Simulation summary

SiSSe (P3m1, #156)
functional: optB88-vdW
K$_{0}$: 43 GPa

NbMoN2 (P-6m2)
functional: DFT-PBE
K$_{0}$: 332 GPa

ErTaC$_{2}$ (erbium tantalum carbide) (R-3m, #166)
functional: SevenNet-0 (machine-learned potential)
K$_{0}$: 195 GPa

Cd2Zn2Se2TeS (P3m1)
functional: Stillinger-Weber (force field)
K$_{0}$: 67 GPa

CaF2-type CoSi$_{2}$
functional: PET-OMat-S (machine-learned potential)
K$_{0}$: 178 GPa
measured: CoSi2 (Fm-3m): bulk modulus 158 GPa (298 K, 660 A film on Si(100), from fitted C11 and C12, Brillouin scattering)

CdCl$_{2}$ (cadmium chloride) (R-3m, #166)
functional: DFT (LDA)
K$_{0}$: 25 GPa

chalcopyrite MgSnAs$_{2}$
functional: MACE-MPA-0 (machine-learned potential)
K$_{0}$: 53 GPa

γ-Ni
functional: DFT-PBE
K$_{0}$: 193 GPa
measured: bulk modulus 183 GPa (fcc, polycrystal)

ordered Sn$_{0.5}$Ge$_{0.25}$Si$_{0.25}$ (P3m1, #156)
functional: PET-OMAD-S (machine-learned potential)
K$_{0}$: 53 GPa

MoSSe (P-3m1, #164)
functional: PET-OMAD-S+D3(BJ) (machine-learned potential)
K$_{0}$: 76 GPa

ZrSn$_{2}$SiO$_{8}$ (C2/m, #12)
functional: MACE-MPA-0 (machine-learned potential)
K$_{0}$: 190 GPa

GaBAs2 (P-4m2), on the lattice of AlBAs2
functional: DFT-r2SCAN
K$_{0}$: 96 GPa

bct Sn (I4/mmm, #139)
functional: PBE+D3
K$_{0}$: 48 GPa
measured: bulk modulus 56.65 GPa (body-centered tetragonal, high-pressure phase, extrapolated to zero pressure, diamond anvil XRD)

Fe (Fm-3m)
functional: DFT-PBE
K$_{0}$: 215 GPa
measured: Fe (Im-3m): bulk modulus 165 GPa

intermetallic Ca$_{3}$In$_{2}$Bi$_{4}$ (Pnnm, #58)
functional: SevenNet-0 (machine-learned potential)
K$_{0}$: 31 GPa

NbWS$_{3}$Se (P3m1, #156)
functional: PBE+D3(BJ)
K$_{0}$: 59 GPa

Hg$_{6}$S$_{5}$Se (P3m1, #156)
functional: Stillinger-Weber (force field)
K$_{0}$: 65 GPa

Pb3NAs (Pnma)
functional: PET-OMat-S (machine-learned potential)
remark: doubtful: it relaxed to a cell whose proportions differ from the given one's by over 8%
K$_{0}$: 54 GPa

Al2AsSb (P-4m2)
functional: DFT-PBE
K$_{0}$: 56 GPa

Ag$_{2}$CdGeSe$_{4}$ (I-42m, #121)
functional: DFT-PBE
K$_{0}$: 47 GPa

NaCl-type BaS
functional: MACE-MPA-0+D3(BJ) (machine-learned potential)
K$_{0}$: 46 GPa
measured: bulk modulus 55.1 GPa (high-pressure X-ray diffraction)

PtNiGeSi (Pm)
functional: PET-OMat-S (machine-learned potential)
K$_{0}$: 151 GPa

CaPbTi$_{2}$O$_{6}$ (calcium lead titanium oxide) (Pmm2, #25)
functional: SevenNet-l3i5 (machine-learned potential)
K$_{0}$: 66 GPa

CaCu2S2 (I4/mmm)
functional: DFT-PBEsol
K$_{0}$: 86 GPa

ordered Ba$_{0.5}$Sr$_{0.5}$ZrO$_{3}$ (Pmm2, #25)
functional: DFT-PBEsol
K$_{0}$: 154 GPa

Ta$_{4}$CN$_{3}$ (Pm-3m, #221)
functional: SevenNet-l3i5 (machine-learned potential)
K$_{0}$: 345 GPa

chalcopyrite ZnGeAs$_{2}$
functional: DFT-PBEsol
K$_{0}$: 68 GPa

CuCo$_{2}$GaO$_{4}$ (copper cobalt gallium oxide) (C2/m, #12)
functional: PET-MAD-S 1.6 (machine-learned potential)
K$_{0}$: 178 GPa

intermetallic NiWMoAl (F-43m, #216)
functional: DFT-PBE
K$_{0}$: 206 GPa

L12 AuCu3 (Pm-3m)
functional: PET-OMat-S (machine-learned potential)
K$_{0}$: 141 GPa
measured: bulk modulus 152 GPa

Zn$_{7}$S$_{6}$Se (R3m, #160)
functional: SevenNet-l3i5 (machine-learned potential)
K$_{0}$: 68 GPa

MnZn$_{2}$O$_{3}$ (manganese zinc oxide) (Cm, #8)
functional: rigid-ion Morse (force field)
K$_{0}$: 127 GPa